Calculated properties

formula  space group  method  cell volume per atom [Å3/atom]  experiment
EuPdGa3  Cmcm  PBE+U  20.5  -
Cs2MnS2  Ibam  PBEsol  31.7  volume 33.54 Å³/atom (diffraction)